First-principles data

| compound | space group | system | experimental value | functional | result |
|---|---|---|---|---|---|
| H₂Si₃CO₅ | Cm, No. 8 | - | - | r2SCAN+rVV10 | calculated smallest direct gap 6.10 eV |
| F₁₃KZr₃ | R3̄m, No. 166 | - | - | HSE06 | calculated smallest direct gap 7.78 eV |
| Ag₂CdGeO₄ | Pbcn, No. 60 | - | - | r²SCAN | calculated smallest direct gap 0.72 eV |
| orthorhombic BiCrO₃ | - | - | - | r2SCAN+U | calculated smallest direct gap 2.71 eV |
| RuSiO4 | Cmcm | - | - | r²SCAN | calculated smallest direct gap 1.18 eV |
| Li2MgO2 | I41/acd | no spin | - | r2SCAN+U | calculated smallest direct gap 4.73 eV |
| KSrMnRuO6 | F-43m | - | - | HSE06 | calculated smallest direct gap 1.19 eV |
| Sc3Zr5Si3P5S32Cl2 | P1 | - | - | HSE06 | calculated smallest direct gap 2.74 eV |
| Mg3N2 | P63/mmc | no spin | Mg3N2 (Ia-3): band gap = 2.8 eV | r²SCAN | calculated smallest direct gap 1.94 eV |
| CuSe | P2₁/c, No. 14 | - | - | HSE06 | calculated smallest direct gap 0.25 eV; calculated band-gap energy (incl. SOC) 0.24 eV |
| Cu2Mg2ZnO5 | C2/m | - | - | r²SCAN | calculated smallest direct gap 1.65 eV |
| O₅ScYZr | P1̄, No. 2 | - | - | r²SCAN | calculated smallest direct gap 4.55 eV |